Simulation summary

Ga2SnS (space group I-42d) by evGW@r2SCAN → calculated energy gap 1.01 eV
Ga₃AlB₃N₇ (space group R3m, no. 160) by DD-RSH-CAM (remark: doubtful: the k-mesh, or the interpolation on it, may be too coarse) → calculated lowest direct band-gap energy E_dir 6.048 eV
Zr₃Zn intermetallic (space group Pm3̄m, no. 221) by DFT (PBEsol) → cell volume per atom 19.7 Å^3/atom
La₃LuS₄F₄ (space group Imm2, no. 44) by r2SCAN-L → cell volume per atom 18.5 Å^3/atom
Al₄NP₂Sb (space group P4̄m2, no. 115), (110) plane strained biaxially by -1.6% by DFT (r2SCAN) → lowest optical phonon frequency at Γ (imaginary shown as negative) 67.90 cm⁻¹
BC8 Si, under uniaxial strain of -1.2% in the [111] direction by DFT (r2SCAN) (remark: metallic, and in good metals electrons carry most of the heat; the lattice part leaves out scattering by electrons, so may be too high) → lowest optical phonon frequency at Γ (imaginary shown as negative) 174.2 cm⁻¹, direction-averaged lattice contribution to the thermal conductivity at 300 K 33.06 W/mK, κ_lat ⊥ c at 300 K 34.01 W/mK, lattice thermal conductivity κ_L along c at 300 K 31.16 W/mK, isotopically pure lattice thermal conductivity κ_pure at 300 K, averaged over x, y and z 34.14 W/mK [experiment: unstrained Si (Ia-3): thermal conductivity 20 W/(m K) (polycrystal, 300 K, measured total)]
AgLiCdSiS₄ (space group I4̄, no. 82) by DFT (PBEsol) → θ_D from elastic constants 270.8 K
zinc blende InSb, at a pressure of 3 GPa by DFT (PBEsol) (remark: without LO-TO splitting) → ω_max(Γ) 188 cm⁻¹ [experiment: InSb (F-43m) at ambient pressure: highest zone-centre phonon 184.8 cm⁻¹]
barium lead fluoride BaPbF₄ (space group P4/mmm, no. 123) by DFT (PBEsol) → lowest optical phonon frequency at Γ (imaginary shown as negative) 50.13 cm⁻¹, relative permittivity ε_r (electronic contribution, averaged over directions) 2.881, zero-frequency electronic refractive index (directional average) 1.697, refractive index difference n_e − n_o -0.022
rhombohedral BiFeO₃ (space group R3c, no. 161), (101̄0) plane strained biaxially by -2% by hybrid DFT (HSE06) → lowest optical phonon frequency at Γ (imaginary shown as negative) 70.15 cm⁻¹
B19 VPt, under uniaxial strain of +1.6% in the [010] direction by r2SCAN+SOC → cell volume per atom 14.1 Å^3/atom [experiment: unstrained VPt (P4/mmm): volume 14.08 Å³/atom (diffraction)]
magnesium molybdenum nitride MgMoN₂ (space group P6₃/mmc, no. 194), (101̄0) plane strained biaxially by +4.5% by vdW-DF3-opt1 (remark: without LO-TO splitting) → ω_max(Γ) 718 cm⁻¹
Cs4AgAuPAs (space group Cm) by DFT (r2SCAN) → density 5.451 g/cm^3, mean nearest-neighbor separation 3.073 angstrom, lattice parameter along the a axis 7.945 angstrom, cell parameter along the b axis 11.07 angstrom, cell parameter along the c axis 6.530 angstrom, ∠(a, c) of the conventional cell 90.17 deg
indium gallium nitride In₂GaN₃ (space group I4̄m2, no. 119) by DFT (PBEsol) → ΔE_f -0.14 eV/atom
TiAu₂Cu intermetallic (space group P4/mmm, no. 123) by DFT (r2SCAN) (remark: without LO-TO splitting) → ω_max(Γ) 211 cm⁻¹
Ga₂AlBSb₄ (space group P3m1, no. 156) by rev-vdW-DF2 → near-Fermi-level density of states (DOS, window half-width ≈ 0.2 eV) 0.048 states/eV per atom
AlInGa4P4Sb2 (space group P1) by hybrid DFT (HSE06) → ΔE_f -0.39 eV/atom
TiPtNi₂ intermetallic (space group P4/mmm, no. 123) by hybrid DFT (HSE06) → θ_D from elastic constants 441.7 K
Ga₂AlNP₂ (space group Imm2, no. 44) by DFT (r2SCAN) → electron effective mass 0.15 m0
L21 TaCo₂Al, (001) plane strained biaxially by -2.25% by optB88-vdW → near-Fermi-level density of states (DOS, window half-width ≈ 0.2 eV) 0.724 states/eV per atom, average electron speed at the Fermi level 2.481 10⁵ m/s, degree of spin polarisation around E_F 8.05 %, max. atomic spin moment m_s 0.719 Bohr magnetons, strain energy E_s 10.19 meV/atom, ⟨σ_∥⟩ (tension positive) -3.807 GPa [experiment: unstrained TaCo2Al (Fm-3m): ordered moment 0.75 μB (for Co)]
Cu₂ZnSnS₃Se (space group P1, no. 1) by PET-MAD-S 1.6 (machine-learned potential) → ΔE_f -0.57 eV/atom
rubidium iridium selenide RbIrSe₂ (space group R3m, no. 160) by TM → ΔE_f -0.61 eV/atom
ScSH (space group P6̄m2, no. 187) by DFT (LDA) → cell volume per atom 11.6 Å^3/atom
MgCd2Hg2Te5 (space group R3m) by DFT (PBEsol) → ΔE_f -0.37 eV/atom
yttrium cobalt boride YCo₃B₂ (space group P6/mmm, no. 191) by revTPSS → cell volume per atom 10.6 Å^3/atom [experiment: volume 11.18 Å³/atom (diffraction)]
Cd2InPN4 (space group Pmn21) by DFT (PBEsol) → VRH shear modulus G 60.35 GPa, Hill Young's modulus E_H 159.8 GPa, ω_max(Γ) of the simulation cell 889.7 cm⁻¹, isotropic Poisson ratio (VRH) 0.324, v_L (polycrystal) 5.894 km/s, transverse wave speed c_T in a polycrystalline solid 3.006 km/s
Br₄ICl₃ (space group Imm2, no. 44) by HSE06+D3(BJ) (remark: doubtful: it relaxed to a cell whose proportions differ from the given one's by over 8%) → harmonic average of the effective mass of holes over crystal directions 1.425 m0, ω_max(Γ) of the simulation cell 296.1 cm⁻¹, energy relative to the composition-weighted average of BrCl and BrI in their Cmcm forms -17.46 meV/atom
TiAu₃ intermetallic (space group I4/mmm, no. 139) by DFT (r2SCAN) → near-Fermi-level density of states (DOS, window half-width ≈ 0.2 eV) 0.750 states/eV per atom, average electron speed at the Fermi level 3.686 10⁵ m/s, Drude plasma energy ħω_p averaged over directions 4.333 eV, ħω_p,ab 4.588 eV, unscreened plasma frequency along c 3.774 eV, product of resistivity and electron mean free path, averaged over directions 10.94 10⁻¹⁶ Ω m²
TaCr₂ intermetallic (space group Fd3̄m, no. 227), under uniaxial strain of -2% in the [111] direction by PET-OMAD-S (machine-learned potential) → lowest optical phonon frequency at Γ (imaginary shown as negative) 143.7 cm⁻¹
CaAgIn intermetallic (space group I4/mmm, no. 139) by DFT (r2SCAN) → density 5.551 g/cm^3, mean nearest-neighbor separation 2.979 angstrom, lattice parameter along the a axis 4.687 angstrom, cell parameter along the c axis 14.31 angstrom, average of the 8 shortest interatomic distances from the Ag site 3.047 angstrom
rubidium potassium chloride Rb₂KCl₃ (space group P3̄m1, no. 164), at the lattice parameters of Rb₂KBr₃ by hybrid DFT (HSE06) → calculated lowest direct band-gap energy E_dir 5.807 eV
Ba₂Sr₂InGa₃Al₄ (space group I4mm, no. 107) by DFT (r2SCAN) → density 4.449 g/cm^3, mean nearest-neighbor separation 2.943 angstrom, lattice parameter along the a axis 6.383 angstrom, cell parameter along the c axis 16.15 angstrom, average bond length from Ga to its 4 closest atoms 2.733 angstrom, average bond length from In to its 4 closest atoms 2.874 angstrom